DFT results

trigonal BaIO$_6$Y (P312) | HSE | computed band gap 4.02 eV
tetragonal AsBaLi$_2$P (I4mm) | RPA@r²SCAN | E$_{form}$ -1.00 eV atom⁻¹
NaHCl2 (Pnnm), +1.5% uniaxial strain along [010] | GGA-PBEsol | V/N 20.9 A^3/atom
cubic antiperovskite Ca3GeO (Pm-3m), at 1 GPa | r²SCAN-L | V/N 20.4 A^3/atom [experimental value: Ca3GeO (Pm-3m) at ambient pressure: volume = 21.14 Å³/atom (diffraction)]
trigonal C$_4$MoSiW$_2$ (P3m1) | GGA-PBEsol | density of states N(E) averaged over approximately E$_F$ ± 0.4 eV 0.506 states/eV per atom
tetragonal Au$_2$CuPbTe$_4$ (I$\bar{4}$2m) | OFR2 | V/N 30.4 A^3/atom
cubic RhZn$_7$ (Fm$\bar{3}$m) | PBEsol+DMFT | long-time d-shell moment in the paramagnet (maximum over sites) 0.045 Bohr magnetons | maximum short-time (τ = 0) d-shell moment 0.999 Bohr magnetons | quasiparticle mass enhancement 1/Z 1.028
hexagonal CrN$_4$V$_2$W (P$\bar{6}$m2) | PET-OMat-S (machine-learned potential) | stiffness matrix element C44 173.5 GPa | Poisson's ratio (Voigt–Reuss–Hill average) 0.244 | longitudinal wave velocity of the polycrystalline aggregate 8.245 km/s | shear sound speed (polycrystalline) 4.800 km/s | elastic Debye temperature θ$_D$ 763.1 K
KBaBi (P-62m) | MN12-SX | electron effective mass 0.16 m0
monoclinic Co$_3$FePt (P2$_1$/m) | r²SCAN | density of states N(E) averaged over approximately E$_F$ ± 0.2 eV 0.723 states/eV per atom | spin polarization ratio near the Fermi energy -59.49 % | maximum site-projected spin moment 3.109 Bohr magnetons
monoclinic CdCuO$_6$Sn$_4$ (Pm) | GGA-PBEsol | total magnetic moment per atom 0.01 μB per atom
orthorhombic OSSr (Imm2) | GW (G0W0 from r²SCAN) | computed direct band gap 3.914 eV
trigonal Ag$_4$Co$_3$Cu$_5$ (P3m1) | rVV10 | total magnetic moment per atom 0.41 μB per atom
monoclinic In$_4$K$_4$Po$_3$Te (Cm) | PET-MAD-S 1.6 (machine-learned potential) | V/N 38.3 A^3/atom
Hf3Br2Cl4 (P3m1) | HSE06+D3 | computed band gap 1.13 eV
Ca3AsBrCl2 (P4/mmm), on the lattice of Ca3PBrCl2 | r²SCAN | computed band gap 1.99 eV
TlBr2I (P63/mmc) | M05 | computed band gap 3.90 eV
tetragonal ordered PtIn$_{0.75}$Ga$_{0.25}$ (I4/mmm) | PET-OMAD-S (machine-learned potential) (remark: without LO-TO splitting) | maximum zone-center phonon frequency (no LO-TO splitting) 197 1/cm
tetragonal Ba$_2$CdIn$_7$ (P$\bar{4}$m2) | GGA-PBEsol | V/N 28.5 A^3/atom
monoclinic Cu$_2$S$_3$SiTeZn (Cc) | GGA-PBEsol | E$_{form}$ -0.42 eV atom⁻¹
orthorhombic ordered AlP$_{0.25}$As$_{0.75}$ (Amm2) | GGA-PBEsol (remark: doubtful) | direction-averaged optical dielectric constant 9.220 | mean long-wavelength refractive index 3.037
orthorhombic Co$_2$GaSc (Cmcm) | r²SCAN | computed band gap 0.00 eV
cubic AsRhTh (F$\bar{4}$3m) | r²SCAN | median photon energy of the optical transitions 3.298 eV
Li8Ga (I4/mmm) | GGA-PBEsol (remark: without LO-TO splitting) | maximum zone-center phonon frequency (no LO-TO splitting) 348 1/cm